Computed values

Compound & Symmetry & System & Method & Average volume per atom [Å³/atom] & lab value \\
\hline
AuCuIn$_{2}$ & P$\bar{6}$m2 & - & BEEF-vdW & 21.3 & - \\
B$_{2}$Al$_{5}$As$_{4}$Bi$_{3}$ & R3m & at 4 GPa & PBEsol & 22.3 & - \\
CaAu$_{5}$Si$_{2}$ & Immm & - & MACE-MPA-0 (machine-learned potential) & 19.5 & - \\
Ti3Mo2Al & P4/mmm & at 4 GPa & LDA & 14.8 & - \\
Mg$_{3}$P$_{2}$ & C2/m & - & r²SCAN & 19.9 & Mg3P2 (Pn-3m): volume 20.75 Å³/atom (diffraction) \\
SnC2O4 & C2/c & - & r2SCAN+rVV10 & 13.2 & - \\
hexagonal CrSi$_{2}$ & - & +1% uniaxial strain along [0001] & r²SCAN & 11.7 & unstrained CrSi2 (P6422): volume 12.02 Å³/atom (diffraction) \\
Pb4CdS4Te & I4/m & +0.5% uniaxial strain along [100] & r²SCAN & 27.2 & - \\
LaIn$_{3}$ & Pm$\bar{3}$m & - & PET-MAD-S 1.6 (machine-learned potential) & 26.6 & - \\
Ca$_{2}$CoCuO$_{4}$ & Immm & Immm order with 100% unlike pairs & CHGNet 0.3.0 (machine-learned potential) & 12.5 & - \\
CuInSnTeSe$_{3}$ & P1 & -2.4% uniaxial strain along [010] & r²SCAN & 28.2 & - \\
WMoRu$_{5}$Ag & Amm2 & +1.6% biaxial strain in the (001) plane & PET-MAD-S 1.6 (machine-learned potential) & 14.5 & - \\
Nb$_{8}$Mn & I4/mmm & - & r²SCAN & 17.2 & - \\
Pt$_{12}$AlSi$_{3}$ & P4/mmm & - & MACE-MPA-0 (machine-learned potential) & 14.9 & - \\
Sc$_{3}$RuRh$_{2}$Ga$_{3}$ & P$\bar{6}$2m & - & SevenNet-l3i5 (machine-learned potential) & 16.6 & - \\
stannite-type Cu$_{2}$HgGeS$_{4}$ & - & +2% uniaxial strain along [100] & PBEsol+SOC & 19.5 & unstrained Cu2HgGeS4 (I-42m): volume 19.84 Å³/atom (diffraction) \\